Calculated properties

HSE06 predicts that SrPb5S6 (C2/m) has a density ρ of 6.801 g/cm^3, a mean nearest-neighbor separation of 2.988 angstrom, a unit-cell edge length a of 7.327 angstrom, a unit-cell edge length b of 12.69 angstrom, a unit cell dimension c of 7.329 angstrom and a lattice parameter β (conventional cell) of 109.5 °.

r²SCAN gives NiCuTe (F-43m, no. 216) (remark: without LO-TO splitting) an ω_max(Γ) of 217 cm⁻¹.

HLE16 predicts that MgLu2GeO6 (R-3, no. 148) (remark: doubtful) has a mh* (harmonic average over directions) of 2.327 mₑ.

GGA-PBEsol predicts that CaCd2Zn2Te5 (R3m) (+1.5% uniaxial strain along [0001], other dimensions held) has an energy difference ΔE with respect to the unstrained lattice of 1.710 meV atom⁻¹ and a uniaxial tensile stress (negative in compression) of 1.097 GPa.

LDA predicts that ScRhPtPd (Pmmm) has a DOS within ~0.2 eV of EF of 0.966 states/eV per atom and an average band velocity magnitude at EF of 3.738 10⁵ m/s.

PET-MAD-S 1.6 (machine-learned potential) predicts that Cd3Hg3Se2Te4 (Cm, no. 8) (-1.2% uniaxial strain along [010]) has a minimum optical phonon frequency ω_min at the Γ point (imaginary modes negative) of 18.89 cm⁻¹.

SevenNet-0 (machine-learned potential) gives RbAsS2 (Cc, no. 9) (+2% biaxial strain in the (010) plane) an energy difference ΔE with respect to the unstrained lattice of 2.225 meV atom⁻¹ and a ⟨σ∥⟩ (tension positive) of 0.485 GPa.

GGA-PBEsol gives Cd3Hg2ZnS6 (P3m1, no. 156) a c33 of 105.6 GPa, a c44 of 15.66 GPa, a Hill-averaged Poisson ratio of 0.369, an isotropic aggregate VP of 3.875 km s⁻¹, a transverse elastic wave velocity in the polycrystal of 1.768 km s⁻¹ and a θD from elastic constants of 205.7 K.

r2SCANh predicts that CsCl2 (I4/mmm, no. 139) (-1.5% uniaxial strain along [100]) has a calculated lowest direct bandgap of 3.282 eV.

GGA-PBEsol predicts that TiAu5 (P-62m, no. 189) (remark: without LO-TO splitting) has an ω_max(Γ) of 200 cm⁻¹.

Experimentally, unstrained Bi2O2Se (I4/mmm) has a volume of 18.49 Å³/atom (diffraction). WC gives Bi2O2Se (I4/mmm, no. 139) (-3% biaxial strain in the (110) plane) a cell volume per atom of 17.5 A^3/atom.

r2SCAN+D3(BJ) gives Al3GaP2As2 (Amm2, no. 38) (+0.8% uniaxial strain along [100]) (remark: without LO-TO splitting) an ω_max(Γ) of 429 cm⁻¹.

Stillinger-Weber (force field) predicts that Hg5SeTe4 (R3m) has an incompressibility of 44 GPa.

HSE06 predicts that Nb2Ru5Ir (Amm2, no. 38) (on the lattice of V2Ru5Ir) has a DOS within ~0.2 eV of EF of 0.744 states/eV per atom.

GGA-PBEsol predicts that BaO2 (Cmcm, no. 63) (remark: doubtful) has a unit-cell edge length a of 5.994 angstrom and a unit-cell edge length b of 7.720 angstrom.

MACE-MPA-0+D3(BJ) (machine-learned potential) gives Ca2SrCl6 (P-62m, no. 189) (remark: without LO-TO splitting) an ω_max(Γ) of 246 cm⁻¹.

PET-MAD-S 1.6 (machine-learned potential) predicts that CaMg2Ag2 (I4/mmm, no. 139) has a minimum optical phonon frequency ω_min at the Γ point (imaginary modes negative) of 88.04 cm⁻¹.

r²SCAN gives Ga7As6P (I-4m2, no. 119) an electron effective mass m* of 0.06 mₑ.

HSE06 predicts that HfTaPt4 (Cmmm) has a DOS within ~0.4 eV of EF of 0.268 states/eV per atom and a largest normal-mode wavenumber at the simulation cell's Brillouin-zone center of 177.3 cm⁻¹.

HSE06 gives CdGeAsSb (Cc, no. 9) (-1% biaxial strain in the (100) plane) a calculated bandgap energy of 0.40 eV.

RPA@r2SCAN predicts that GaO (I4/mmm, no. 139) has a formation energy from the elements of -1.73 eV atom⁻¹.

r²SCAN gives YWN3 (Pm) (+1.2% biaxial strain in the (001) plane) a cell volume per atom of 15.5 A^3/atom.

optB88-vdW predicts that Cu3AuN (Pm-3m, no. 221) has a cell volume per atom of 12.4 A^3/atom.

r²SCAN gives BaAu2Ga2 (I4/mmm, no. 139) (+2.25% uniaxial strain along [001], other dimensions held) a DOS within ~0.2 eV of EF of 0.523 states/eV per atom, an energy difference ΔE with respect to the unstrained lattice of 2.571 meV atom⁻¹ and a uniaxial tensile stress (negative in compression) of 1.480 GPa.

HSE06 gives ScIn4GaN6 (C2/m, no. 12) a cell volume per atom of 11.8 A^3/atom.

r²SCAN gives Ca2SSe (R-3m) (-1.5% uniaxial strain along [0001]) a cell volume per atom of 24.5 A^3/atom.

r²SCAN gives LiK2Rb2F5 (C2/m, no. 12) an electron effective mass m* of 0.56 mₑ.

HSE06+D3(BJ) predicts that Ti2SSeTe2 (Pm, no. 6) has a cell volume per atom of 21.9 A^3/atom.

HSE06 gives Pb3MgSe2Te2 (R3m) a formation energy from the elements of -0.66 eV atom⁻¹.

r2SCAN0+SOC predicts that MgHgZn2Se4 (R3m, no. 160) has a calculated bandgap energy of 2.08 eV.

GGA-PBEsol gives Y3SbTe2 (Immm, no. 71) (remark: without LO-TO splitting) an ω_max(Γ) of 186 cm⁻¹.

r²SCAN gives Rb2AuI (Cmcm, no. 63) an electron effective mass m* of 0.61 mₑ.